We ran DFT-LDA on HfMn₂As₂ (space group I4/mmm, no. 139) and found that its mean density of states in a window of roughly ±0.2 eV centred on E_F is 0.795 states/eV per atom.

When VMo₃ (space group Fm3̄m, no. 225) is calculated with SevenNet-0 (machine-learned potential), the bulk modulus is 257 GPa.

When FePt₆In (space group P4/mmm, no. 123) is calculated with GGA-PBEsol, the net magnetic moment μ is 0.57 Bohr magnetons per atom.

When yttrium orthoaluminate (YAlO₃) (space group Pnma, no. 62) (biaxial ε_∥ = +2%, (100) plane) is calculated with GGA-PBEsol, the electron band mass is 1.55 m_e.

In the lab, unstrained SnSe (orthorhombic layered Pmcn, Pnma) shows a smallest direct gap of 1.05 eV (300 K, polarised white-light reflection/transmission). We ran r2SCAN+rVV10 on tin selenide (SnSe) (space group I4/mmm, no. 139) (fixed PbSe cell) and found that its calculated min. direct gap is 1.040 eV.

When Pb₂Zn₂SSe₃ (space group R3m, no. 160) is calculated with HSE06 hybrid DFT, the calculated electronic band gap is 1.08 eV.

When Cu₂ZnGeS₂Te₂ (space group C2, no. 5) (biaxial ε_∥ = +1.2%, (001) plane) is calculated with HSEsol+SOC, the calculated min. direct gap is 0.920 eV.

When zirconia (ZrO₂) (space group P4₂/nmc, no. 137) (applied [100]–[001] shear of +0.75%) is calculated with rSCAN, the electron band mass is 0.83 m_e.